First-principles data

CaNi₂AgZn₂ in P-3m1, no. 164, same cell size and shape as CaAu₂AgZn₂
functional: HSE06 hybrid DFT
calculated energy band gap: 0.00 eV

KNa₂LaI₆ in R3, no. 146, +1.5% biaxial strain parallel to (0001), zero out-of-plane strain
functional: PBE0
calculated energy band gap: 5.28 eV

Sr₄Te₃ in R-3m, no. 166, under uniaxial strain of -1% in the [11-20] direction
functional: DFT (PBEsol)
calculated energy band gap: 0.00 eV

Ba₂ZrTiN₄ in P4mm, no. 99
functional: HSE06 hybrid DFT
calculated energy band gap: 1.95 eV

TaIrSi in F-43m, no. 216, (001)-plane biaxial strain: -1.5%
functional: DD-r2SCANH
calculated energy band gap: 1.18 eV

BeHgGeTe4 in I-4
functional: r2SCAN0
calculated energy band gap: 1.72 eV

Ti2Si3C5 in I-4m2
functional: r2SCAN meta-GGA
calculated energy band gap: 0.53 eV

In3AlNSb3 in Amm2, +4.5% shear strain between [010] and [001]
functional: HSE06 hybrid DFT
calculated energy band gap: 0.00 eV

GaAl₃N₄ in P-43m, no. 215, at 5 gigapascals
functional: r2SCAN meta-GGA
calculated energy band gap: 4.03 eV
observed: Al0.75Ga0.25N (alloy, wurtzite, P63mc): band gap = 5.25 eV (film, 300 K, deep-UV photoluminescence)

W₃MoAl₂C₂ in P3m1, no. 156
functional: HSE03
calculated energy band gap: 0.00 eV

ScIrGa₂ in Cmcm, no. 63
functional: HSE06 hybrid DFT
calculated energy band gap: 0.00 eV

TiNb₃C₄ in Pm-3m, no. 221, same cell size and shape as Nb₃CrC₄
functional: DFT-LDA
calculated energy band gap: 0.00 eV

In₃Al₄P₄As₃ in R3m, no. 160, at 4 gigapascals
functional: MS1
calculated energy band gap: 1.12 eV

BiP₃O₄F₄ in P1, no. 1
functional: r2SCAN+D3(BJ)
calculated energy band gap: 3.65 eV

IrCuGaAl in Cmme
functional: HSE12s+SOC
calculated energy band gap: 0.00 eV

Hf₂MoCN₂ in Imm2, no. 44
functional: HISS
calculated energy band gap: 0.00 eV

ZnTlAlSe₃Te in P1, no. 1, (001)-plane biaxial strain: -0.5%
functional: evGW@r2SCAN
calculated energy band gap: 1.63 eV

Rb2TiCl6 in P-3m1, on the lattice of Cs2TiCl6
functional: DFT-LDA
calculated energy band gap: 2.05 eV

CsRbV₂N₄ in F-43m, no. 216
functional: DFT (PBEsol)
calculated energy band gap: 0.57 eV

HfZr3Se6Te2 in P3m1, -1.5% biaxial strain in the (0001) plane
functional: rev-vdW-DF2
calculated energy band gap: 0.00 eV

Ta₂Pb in I4/mmm, no. 139, -3.6% biaxial strain parallel to (110), zero out-of-plane strain
functional: HSE06 hybrid DFT
calculated energy band gap: 0.00 eV

NaLiTeO₄ in I-4, no. 82, +2.4% [110] uniaxial strain, lateral dimensions fixed
functional: DFT (PBEsol)
calculated energy band gap: 2.79 eV

BaAl₂O₄ in P6₃22, no. 182, +5.4% shear, axes [1-100] and [0001]
functional: r2SCAN+D3(BJ)-ATM
calculated energy band gap: 4.71 eV
observed: BaAl2O4 (P63): optical gap = 6.5 eV (roughly, at 10 K, by ultraviolet excitation spectroscopy, on a powder)

SnGe₃C₂ in Cm, no. 8, at 2 gigapascals
functional: mBEEF
calculated energy band gap: 0.00 eV